Simulation summary

Calculations on CsMn2P2 in I4/mmm (spins alternating (100) planes) with LDA yield a DOS within ~0.4 eV of EF of 0.718 states/eV per atom and a largest atomic spin magnetic moment of 2.622 Bohr magnetons. In the lab, CsMn2P2 (I4/mmm) shows an ordered moment of 2.94 μB (for Mn, at 3.5 K, by neutron diffraction, on a powder).
With PBEsol+U, we obtain for BaSrMn2O6 in P-6m2 (spins alternating (0001) planes) (remark: doubtful: it includes the strain energy of another functional's geometry) a ΔE vs. FM start of -100.1 meV per Mn atom.